[r²SCAN] Yb2NiAg2Zn4 [Cm]: calculated Eg = 0.0 eV
[r2SCAN+rVV10] RuB2 [Pmmn]: calculated Eg = 0.0 eV; vs expt.: band gap = 0 eV (orthorhombic layered, puckered boron honeycomb, metallic, no gap)
[HSE] Ca(IO3)(OH) [P1]: calculated Eg = 4.8 eV
[HSE] KLiF2 [Pbca]: calculated Eg = 8.9 eV
[HSE] NbSeCl [P63mc]: calculated Eg = 1.5 eV
[HSE] niobium trisulfide [Pnma]: calculated Eg = 1.2 eV; vs expt.: NbS3 (type II, P21/m): band gap = 0.38 eV (Peierls (CDW) gap 2Δ, below the Peierls transition, resistivity)
[r²SCAN] CaInAlS4 [I-4]: calculated Eg = 3.0 eV
[r2SCAN+rVV10] Lu2PtCO2 [Immm]: calculated Eg = 0.0 eV
[GGA-PBEsol] SrMg2Cd2 [I4/mmm]: calculated Eg = 0.0 eV
[r2SCAN+U] CuCo3O4 [C2/m]: calculated Eg = 0.8 eV
[HSE] BiTiBO5 [P21/c]: calculated Eg = 4.0 eV
[r²SCAN] MgNi6ZnN2 [Fm-3m]: calculated Eg = 0.0 eV
[HSE] Cs6HTe2F [Fm-3m]: calculated Eg = 3.2 eV
[HSE] RbKBr6 [P2/m]: calculated Eg = 3.3 eV
[HSE] NiAs-type CrSe [P63/mmc]: calculated Eg = 0.0 eV
[r²SCAN] PtGeSb [P21/c]: calculated Eg = 0.0 eV